C$_4$Br$_4$S$_3$ (space group P$\bar{1}$, no. 2) was studied in r2SCAN+D3(BJ), where its CBM effective mass equals 1.49 mₑ.
Within mBJ, GeSiO$_3$ (space group Pm$\bar{3}$m, no. 221) is found to have a calculated energy band gap of 3.3 eV.
Within DFT (PBEsol), NaAlAsH (space group P6$_3$mc, no. 186) is found to have a ΔH$_f$ of -0.4 eV per atom.
AgH$_4$WNSe$_4$ (space group I$\bar{4}$, no. 82) was studied in HSE06+BSE, where its binding energy of the lowest zero-momentum exciton equals 0.574 eV, its energy of the lowest optically active exciton equals 1.894 eV and its lowest photon energy hν with α ≥ 10 μm⁻¹ equals 1.819 eV.
Li$_2$MnSnSe$_4$ (space group I$\bar{4}$, no. 82) (+3% biaxial strain parallel to (110), zero out-of-plane strain) was studied in r2SCAN meta-GGA, where its magnetic moment per atom equals 0.0 Bohr magnetons per atom.
Zn2HgS2Te (space group Imm2) was studied in DFT (PBEsol), where its V/N equals 24 A^3/atom.
Within rVV10, VTiMoS$_6$ (space group P3m1, no. 156) (in the unit cell of WTiMoS$_6$) is found to have a magnetic moment per atom of 0.1 Bohr magnetons per atom.
NaMnVF6 (space group P312) was studied in r2SCAN meta-GGA, where its maximum spin magnetic moment on a single atom equals 4.609 μ_B.
Within rVV10, GeBr4 (space group I-42m) is found to have a V/N of 33 A^3/atom. In the lab, GeBr4 (P21/c) shows a volume of 34.68 Å³/atom (93 K, diffraction).
Cu2HPS4 (space group P1) was studied in TASK (remark: doubtful), where its CBM effective mass equals 0.58 mₑ.
Within DFT (PBEsol), 3R-LaCuO$_2$ (-1.6% isotropic strain within the (10$\bar{1}$0) plane) is found to have a V/N of 17 A^3/atom. As measured, unstrained LaCuO2 (R-3m) has a volume of 18.10 Å³/atom (diffraction).
Within PET-OMat-S (machine-learned potential), ordered CdSn$_{0.5}$Ge$_{0.5}$As$_2$ (space group Ama2, no. 40) is found to have a transverse sound velocity v$_t$ of the polycrystalline aggregate of 1.859 km/s and a Debye temperature Θ$_D$ from the average sound velocity of 203.3 K.